formula, space group, functional, ΔHf [eV/atom], observed
Ta4CuAg2, Cmmm, PET-OMat-S (machine-learned potential), 0.27, -
Al2Pt, I4/mcm, DFT (PBEsol), -0.70, Al2Pt (Fm-3m): formation enthalpy = -252 kJ/mol (quoted from the de Boer and Pretorius compilations)
CsRbSrSe2O8, R3m, MACE-MPA-0 (machine-learned potential), -1.68, -
Ti3W3Al2C4, P-3m1, PET-MAD-S 1.6 (machine-learned potential), -0.42, -
BaCaGe4S10, P1, r2SCAN meta-GGA, -0.85, -
stannite Cu2HgSnTe4, -, r²SCAN+SOC, -0.19, -
Fe2Pd3Zn, P4/mmm, HSE06 hybrid DFT, -0.48, -
Hf4CB3, Pm-3m, r2SCAN meta-GGA, -0.62, -
Mg2Pd3Sn, P-3m1, r2SCAN meta-GGA, -0.70, -
Pt3Rh, P-6m2, DFT (PBEsol), 0.03, -
In5As3Sb2, Imm2, WC, -0.14, -
CaLiScIn, F-43m, r2SCAN meta-GGA, -0.30, -
Pd2Ni3In3, P-62m, DFT (PBEsol), -0.15, -
MgZn4Se5, R-3m, r2SCAN meta-GGA, -0.70, -
NbWCN, Amm2, r²SCAN+SOC, -0.66, -
BaS3, Aea2, DFT (PBEsol), -1.12, -